DFT-r2SCAN gives Pb2Cd2K3Cs (No. 6) a ΔE_hull of 12 meV per atom, a cohesion energy of 1.64 eV atom⁻¹, a calculated density of 4.47 g cm⁻³ and a ΔE_f with SOC of -0.282 eV atom⁻¹.
DFT-r2SCAN predicts that LaPt2B2C (lanthanum platinum borocarbide) (No. 139) has a 5d orbital population per La atom (occupied states) of 1.9, a La 5d-band center vs. E_F (occupied states) of -3.79 eV, a 4f orbital population per La atom (occupied states) of 0.2, a La 4f-band center vs. E_F (occupied states) of -2.54 eV, a 5d orbital population per Pt atom (occupied states) of 8.7 and a Pt 5d-band center vs. E_F (occupied states) of -4.50 eV.
r2SCAN+rVV10 gives GdCsPo2 (No. 166) a first-neighbor distance r(Gd–Po) of 3.21 Å and a first-neighbor distance r(Cs–Po) of 3.84 Å.
DFT-r2SCAN predicts that Zn2Au4Mg5 (No. 12) has a first-neighbor distance r(Au–Zn) of 2.62 Å and a first-neighbor distance r(Mg–Au) of 2.77 Å.
DFT-r2SCAN gives In5PtZr (No. 123) a reflection dip wavelength λ_dip of 610 nm and a reflectivity at the dip wavelength of 54 %.
r2SCAN + spin-orbit coupling predicts that Bi2La4S9 (No. 62) has a spin-splitting energy ΔE (VB) of 0.00 meV, a linear spin-splitting coefficient for holes of 0.00 eV Å, a spin-splitting energy ΔE (CB) of 0.00 meV and a SOC-induced spin-splitting parameter α (conduction band) of 0.00 eV Å.
DFT-r2SCAN predicts that Sn3AgLa3 (No. 12) has a ΔE_f of -0.81 eV atom⁻¹.
r2SCAN+rVV10 predicts that Ni5CoSe12 (C2/m) has a nickel 3d density of states at the Fermi energy per eV per nickel atom of 0.25, a cobalt 3d density of states at the Fermi energy per eV per cobalt atom of 0.24 and a selenium 4p density of states at the Fermi energy per eV per selenium atom of 0.29.
DFT-r2SCAN gives PdVTi2 (No. 123) an absolute value of eQV_zz/h at the vanadium nucleus of 5.75 MHz, a highest-frequency V NQR line of 1.23 MHz, a Pd-site V_zz of -9.66 ×10²¹ V/m², an EFG asymmetry (Pd) of 0.08, an absolute value of eQV_zz/h at the palladium nucleus of 154 MHz and a highest-frequency Pd NQR line of 46.2 MHz.
DFT-r2SCAN predicts that Ir7Ti4Si6 (No. 229) has a N(E_F) of 0.28 per eV per atom.
DFT-r2SCAN gives Cu2SrSb2 (No. 139) a real part of the dielectric function at 633 nm of 2.7 and an imaginary dielectric function ε_2(633 nm) of 13.
r2SCAN+rVV10 predicts that Sn2SrSe4 (No. 62) has an energy separation between the two highest valence bands of 0.00 eV.
DFT-HSE06 predicts that FeRbCl3 (No. 15) has a magnitude of the largest Fe magnetic moment within atomic spheres of 3.60 μ_B. In experiments on FeRbCl3 (P63/mmc), the ordered moment is 2 μB (for Fe, 1.6 K, neutron powder diffraction).
r2SCAN + spin-orbit coupling gives Cs2LiAsS4 (Cmc21) a spin-splitting energy ΔE (VB) of 0.00 meV and a spin-splitting energy ΔE (CB) of 3 meV.
DFT-r2SCAN predicts that HoTeO3Cl (No. 62) has a 5d orbital population per Ho atom (occupied states) of 1.2, a centroid of the occupied Ho 5d PDOS (E_VBM = 0) of -2.51 eV, a 5s orbital population per Te atom (occupied states) of 1.3, a centroid of the occupied Te 5s PDOS (E_VBM = 0) of -7.52 eV, a 5p orbital population per Te atom (occupied states) of 1.9 and a centroid of the occupied Te 5p PDOS (E_VBM = 0) of -3.68 eV.
DFT-r2SCAN predicts that Fe5MnTa2B2 (No. 127) has an unsigned on-site spin magnetic moment (Mn, w/ SOC) of 2.73 μ_B.